Calculated properties

Crystal, Symmetry, Case, Functional, Remark, Result, measured
P15S2, Pc, -, r2SCAN+D4, -, density 2.44 g/cm^3; energy above the lowest-energy combination of other phases 34 meV atom⁻¹, -
CaMgSnS4, P4_122, -, r2SCAN+rVV10, -, calculated bandgap energy 2.01 eV, -
gamma-Ca2SiO4, Pnma, -, "PBEsol, at the ground state's structure", -, estimated depth of the Ce³⁺ 5d level below the conduction band edge 1.23 eV, -
(1 1 1) BaNi2P4 surface, Fddd, no spin, r2SCAN meta-GGA, -, E_surf 0.76 J/m², -
CuPt-ordered GaAs0.5P0.5, -, -, HSE06 hybrid DFT, -, calculated bandgap energy 1.81 eV, "GaAs0.5P0.5 (alloy, F-43m): band gap = 2.0 eV (300 K)"
(0 1 1) ordered NaBa1.5Sr1.5CaB3N6 surface, P-1, -, r2SCAN meta-GGA, may be polar, E_surf 1.22 J/m², -
Li13W15N28, P-3, -, r2SCAN meta-GGA, -, formation energy per atom -0.77 eV/atom, -
Sr2SnSiN4, P21, -, HSEsol, -, calculated bandgap energy 3.70 eV, -
Ca3PI3, I4_132, -, r2SCAN meta-GGA, -, net magnetic moment μ 0.00 μB per atom, -
(0 1 0) LaBiO4 surface, P2/c, -, r2SCAN meta-GGA, -, E_surf 0.83 J/m², -
Sc8CN3, R-3m, -, r2SCAN meta-GGA, -, average volume per atom 16.3 Å³ per atom, -
Y2Tc3Ir, P63/mmc, -, DFT (PBEsol), -, calculated bandgap energy 0.00 eV, -
NiTi6S14, R-3, -, HSE06+D3, -, average volume per atom 19.4 Å³ per atom, -
PtGe11O24, C2, -, r2SCANh, -, average volume per atom 9.2 Å³ per atom, -
AsTe3, P1, -, r2SCAN+rVV10, -, density 5.56 g/cm^3; energy above the lowest-energy combination of other phases 46 meV atom⁻¹; cohesive energy 2.60 eV/atom, -
Ti2Co2GeTe, I-42d, -, r2SCAN meta-GGA, -, density 7.32 g/cm^3; energy above the lowest-energy combination of other phases -14 meV atom⁻¹; cohesive energy 4.79 eV/atom, -